Calculated properties

Formula  Symmetry  Case  Theory  Remark  Result  experimental value
rhombohedral Mo1 S4 Ta1  R3m  -  r2SCAN+rVV10  -  calculated band gap 0.00 eV  -
trigonal Ag1 In1  P3m1  uniaxially strained by -0.8% along [0001]  SCAN  doubtful  density of states within about 0.2 eV of the Fermi level 0.297 states/eV per atom  -
In2TeSe  R3m  -  DFT-LDA  -  elastic constant C44 13.83 GPa; Poisson's ratio (Hill average) 0.275  -
monoclinic Cd4 S1 Se1 Te2  Pm  -  GGA-PBEsol  -  volume 30.2 Å³ per atom  -
orthorhombic Cd2 Mg1 O4 Sn1  Pmm2  ε$_{biax}$ = +1.6% in the (001) plane  GGA-PBE  -  volume 16.5 Å³ per atom  -
trigonal Hg2 Mg2 S3 Se1  P3m1  -  r2SCANh  -  calculated smallest direct gap 1.059 eV  -
monoclinic Bi1 K1 O6 Ti2  C2/m  -  GGA-PBE  -  energy of formation -2.41 eV per atom  -
trigonal Cd1 Mg3 S3 Te1  P3m1  -  GW (G0W0 from PBE)  -  calculated band gap 2.22 eV  -
trigonal C3 Nb1 Ta1 Ti1  P3m1  (10$\bar{1}$0) in-plane biaxial strain of +2.25%, no out-of-plane cell relaxation  DFT-LDA  -  density of states within about 0.2 eV of the Fermi level 0.334 states/eV per atom; energy relative to the unstrained cell 24.34 meV/atom; mean in-plane stress, positive in tension 15.72 GPa  -
WGe  P-6m2  -  r²SCAN  -  volume 15.9 Å³ per atom  -
tetragonal Bi1 Ga4 P3  P$\bar{4}$m2  -  GFN1-xTB (tight binding)  -  volume 25.7 Å³ per atom  -
cubic F6 K2 Mo1 Na1  Fm$\bar{3}$m  -  PET-OMat-S (machine-learned potential)  -  volume 16.4 Å³ per atom  volume = 15.36 Å³/atom (diffraction)
monoclinic Mg1 O6 Zn5  Cm  -  r²SCAN  -  hole mass (harmonic mean over directions) 0.695 m_e  -
tetragonal Hf2 Rh3 Zn3  P4mm  ε$_{biax}$ = +0.5% in the (001) plane  GGA-PBE  -  lattice constant a 3.997 Å; lattice constant c 8.031 Å; density 11.15 g/cm³; mean distance to the nearest neighbour 2.745 Å; shortest distance from Rh to its first shell of neighbours 2.674 Å; longest distance from Rh to its first shell of neighbours 2.829 Å  -
hexagonal C2 Hf1 Si1  P6$_{3}$mc  -  PET-MAD-S 1.6 (machine-learned potential)  -  lowest optical phonon at the zone centre (negative if imaginary) 63.40 cm⁻¹  -
orthorhombic Al3 N1 P2  C222  -  PBE+D3  doubtful: it includes the strain energy of another functional's geometry  energy of formation -0.76 eV per atom  -
Mo1 Se4 W1  -  two-dimensional crystal, uniaxial strain ε$_{xx}$ = +2.4%, x ∥ shortest lattice vector  HSE06@PBE  -  electron affinity 3.36 eV  -
MgLaYO4  I4mm  at 6 GPa  r²SCAN  -  change in volume -3.549 %  -
CrSBr  -  sheet, -2.4% uniaxial strain in its plane, at right angles to a shortest lattice vector  GGA-PBE  -  electron affinity 5.25 eV  -
orthorhombic Ge1 O4 Si1  Fmmm  at p = 3 GPa  GGA-PBE  -  longest distance from O to its first shell of neighbours 1.740 Å; change in volume -2.620 %  -
trigonal Bi1 S3 Sb2  P3m1  -  PBE+D3(BJ)  -  calculated band gap 0.00 eV  -
trigonal Cd1 Hg1 S4 Zn2  P3m1  -  GGA-PBEsol  -  mean electron mass 0.08 electron masses  -
tetragonal As1 Bi1 Ca2 K2  P4mm  -  MACE-MPA-0 (machine-learned potential)  -  volume 36.5 Å³ per atom  -
cubic Lu4 N3 P1  Pm$\bar{3}$m  -  GGA-PBEsol  -  calculated band gap 0.00 eV  -